Calculated properties

Formula & Symmetry & measured & Theory & Volume [Å³ per atom] \\
\hline
AlNO$_4$ & #4 & - & GGA-PBEsol & 11 \\
hcp iron & - & Fe (Im-3m): volume = 11.64 Å³/atom (10 K, diffraction) & EAM (force field) & 12 \\